CuP2 (P21/c): theory against experiment

Lattice thermal conductivity at 300 K: calculated: Boltzmann equation in PET-MAD, on a structure that the potential relaxed and DFT didn't, by the Boltzmann equation in a learned potential 2.44 W/(m K) | lab: 3.57 W/(m K) (thermal conductivity, single crystal, along a, 300 K, less the electrons' part, steady-state comparative method); 4.66 W/(m K) (thermal conductivity, single crystal, in the basal plane, 300 K, less the electrons' part, steady-state comparative method)